{"compound": "LaAg3Al", "space_group": "I4mm", "system": "(100) surface, 8.6 Å film", "method": "DFT (r2SCAN)", "WF [eV]": 3.6}
{"compound": "Cu2ZnGeS2Se2", "space_group": "Pmn2_1", "system": "(010) surface, 13.2 Å film", "method": "WC", "theoretical energy band gap [eV]": 0.7, "lab value": "Cu2ZnGeS2Se2 (alloy, I-4): band gap 1.69 eV (film, external quantum efficiency edge)"}
{"compound": "ordered In0.75Al0.25As", "space_group": "Amm2", "method": "PBEsol+D3(BJ)", "remark": "doubtful: it includes the strain energy of another functional's geometry", "formation enthalpy [eV/atom]": -0.2}
{"compound": "ordered PtNiGe1.25Si0.75", "space_group": "Cm", "system": "Fe incorporated on the Ni sublattice (next to 3 Ge and 3 Si), 1 in 8", "method": "AM05", "density of states within about 0.4 eV of the Fermi energy [states/eV per atom]": 0.329}
{"compound": "Ca2PtAu", "space_group": "P4/mmm", "system": "(110) surface, 12.4 Å film", "method": "hybrid DFT (HSE06)", "remark": "doubtful", "WF [eV]": 2.9}
{"compound": "CdS", "space_group": "P6_3mc", "system": "neutral interstitial Cd, 32-atom cell", "method": "DFT (r2SCAN)", "maximum host-atom displacement [Å]": 0.323}
{"compound": "LaYO3", "space_group": "C2/m", "method": "DFT (r2SCAN)", "bulk elastic modulus [GPa]": 131}
{"compound": "orthorhombic perovskite KMnF3", "space_group": "Pnma", "system": "Cd incorporated on the Mn sublattice, 1 in 8", "method": "DFT (PBEsol)", "remark": "not the ground state", "total spin magnetic moment of the cell [μB]": 35, "maximum spin magnetic moment on a single atom [μB]": 4.352}
{"compound": "WPt5Zn4", "space_group": "P4/mmm", "method": "DFT (r2SCAN)", "density of states within about 0.2 eV of the Fermi energy [states/eV per atom]": 0.318}
{"compound": "TiNi2Cu", "space_group": "P4/mmm", "system": "(110) surface, 8.6 Å film", "method": "HSE12", "WF [eV]": 4.5}
{"compound": "Rb4K2Fe2O5", "space_group": "Cm", "system": "neutral O vacancy (site 3 of 3), 26-atom cell", "method": "DFT (r2SCAN)", "remark": "doubtful", "total spin magnetic moment of the cell [μB]": 0.000}
{"compound": "Hf2MnIr2PtAl2", "space_group": "P-4m2", "method": "DFT (r2SCAN)", "lattice parameter along the a axis [Å]": 4.380, "c-axis length [Å]": 6.381, "density [g cm⁻³]": 14.18, "mean nearest-neighbor separation [Å]": 2.686, "average distance from Pt to its 8 nearest neighbors [Å]": 2.752}
{"compound": "Au2Bi2O2SeS", "space_group": "Imma", "method": "hybrid DFT (HSE06)", "theoretical energy band gap [eV]": 0.3}
{"compound": "Y5RuCu4", "space_group": "P4/mmm", "system": "(110) surface, 9.6 Å film", "method": "SOGGA", "density of states within about 0.2 eV of the Fermi energy [states/eV per atom]": 0.839}
{"compound": "Ti2NiAu", "space_group": "P4mm", "system": "(110) surface, 11.1 Å film", "method": "DFT (PBEsol)", "surface formation energy [J/m^2]": 1.8}
{"compound": "Hf4CuGa", "space_group": "P4/mcc", "system": "(101) surface, 4.0 Å film", "method": "hybrid DFT (HSE06)", "remark": "doubtful: it includes the strain energy of another functional's geometry", "surface formation energy [J/m^2]": 1.9}